* VFeSb(110) slab (F-43m), 6.1 Å film: DFT-PBE (remark: doubtful: it includes the strain energy of another functional's geometry) surface energy 1.85 J/m2
* BiSbSeTe2 (P21/m), sheet, 1 layer: PBE+D3(BJ) cleavage energy 0.43 J/m2
* SnGeSi(110) slab (C2/m), 7.9 Å film, hydrogen-capped: DFT-HSE06 calculated smallest direct gap 2.756 eV
* ZrTe2 (P-3m1), I substituting for Te, under +1% of biaxial strain in the (0001) plane, 5.56% I: DFT (LDA) density of states within about 0.4 eV of the Fermi level 0.355 states/eV per atom
* ordered Ti0.75Zr0.25O2 (Pmm2): DFT-PBEsol lattice constant a 3.698 Å, lattice constant b 6.306 Å, lattice constant c 5.553 Å
* K4Pb2P2BrCl (Immm): PBE+D3 (remark: doubtful: the cell and its end members may not have kept one structure) energy of mixing from K2PbPCl and K2PbPBr in the Cmmm structure -2.716 meV/atom
* silica (I-4): DFT-PBE formation energy -2.80 eV/atom [experiment: SiO2 (α-tridymite): formation enthalpy = -3.1406 eV/atom (298 K)]
* ordered AuCl0.5Br0.5 (I4_1md), neutral point defect Au(Cl), under -2.4% of biaxial strain in the (001) plane, 32-atom cell, from the pure elements: PET-OMat-S (machine-learned potential) formation energy 2.04 eV
* ordered Ta0.5Nb0.5C (P-6m2), point defect O(C) (next to 3 Nb and 2 Ta), 25% O: AM05 density of states within about 0.4 eV of the Fermi level 0.502 states/eV per atom
* TiSnS4 (C2/m): PBE+D3(BJ) volume 20.4 Å³/atom
* HgZn5SeTe5 (P3m1), Cu substituting for Zn (site 2 of 5), 1 in 15: RPBE (remark: doubtful: it includes the strain energy of another functional's geometry) substitution energy 1.48 eV
* ThCo2Sn2 (P4/nmm): DFT-PBEsol lattice constant a 4.387 Å, lattice constant c 9.891 Å, density 10.25 g/cm³, mean distance to the nearest neighbour 2.625 Å, shortest distance between two atoms 2.438 Å
* Al3GaSb2As2 (Fmm2), Si substituting for Ga, 1 in 4: PBE+D3 (remark: doubtful: it includes the strain energy of another functional's geometry) substitution energy 1.20 eV
* HfZr2Ti2N5 (Cm): PBE+U density of states within about 0.4 eV of the Fermi level 0.373 states/eV per atom
* tetragonal LaC2 (I4/mmm), (110) surface, 8.4 Å film: DFT-PBE mean distance to the nearest neighbour 1.746 Å, distance between the film's outermost nuclei 5.684 Å, shortest distance between two atoms 1.286 Å
* Cu2NF (P-4m2): DFT-PBEsol density of states within about 0.4 eV of the Fermi level 0.367 states/eV per atom
* CoPdSi2(001) slab (P2_1), 4.6 Å film: PET-OMat-S (machine-learned potential) surface energy 0.88 J/m2
* Ti5Al2C3 (R-3m): DFT-PBE lattice constant a 3.074 Å, lattice constant c 48.61 Å [experiment: a = 3.064, c = 48.23 Å (powder, X-ray diffraction)]
* AlRu, (110) surface slab, about 8 Å thick, with Ti for the outermost Al: PW91 work function 4.78 eV
* ordered Ta0.5Nb0.5Te4(100) slab (P422), 19.9 Å film: DFT-PBEsol work function 4.77 eV
* magnesium metasilicate(001) slab (C2/m), 22.1 Å film: DFT-PBEsol electron affinity 3.28 eV
* Ti6InAlC2 (P4/mmm), neutral point defect V(Ti) (site 2 of 3), 30-atom cell: DFT-PBEsol (remark: doubtful: the average over energy may be far from the value at the Fermi level itself, and can even change the other way) density of states within about 0.4 eV of the Fermi level 0.650 states/eV per atom
* WSSe (P-3m1), sheet, 4 layers: DFT-HSE06 calculated band gap 1.37 eV [experiment: WSSe (P3m1): optical gap = 1.84 eV (film, 1 layer, photoluminescence band centre)]
* Bi4Sb4SeS5Te6 (Pm): DFT (LDA) (remark: doubtful: it includes the strain energy of another functional's geometry) energy of mixing from Bi2Sb2S3Te3 and Bi2Sb2Se3Te3 in the R3m structure 3.364 meV/atom